Computed values

| Crystal | Symmetry | Theory | Remark | net magnetization [μB/atom] | experimental value |
|---|---|---|---|---|---|
| Bi3TeS2 | P-3m1 | r2SCAN+D4 | - | 0.0 | - |
| ScAuO$_2$ | P6$_3$/mmc, hexagonal | r2SCAN | - | 0.0 | - |
| MgK$_2$S$_2$ | Ibam, orthorhombic | r2SCAN | - | 0.0 | - |
| Pd$_{12}$Th$_3$Dy | P4/mmm, tetragonal | r2SCAN | 4f moments left out | 0.0 | - |
| Y$_3$C | Immm, orthorhombic | optB86b-vdW | - | 0.0 | - |
| Fe$_2$CrAs$_6$ | P2/m, monoclinic | r2SCAN | - | 0.0 | - |
| Rh2MnPb | Fm-3m | r2SCAN | - | 1.3 | saturation moment per atom 1.03 μB (saturation magnetisation) |
| MgMnTiS4 | Imma | r2SCAN | the magnetic order is undecided | 0.7 | - |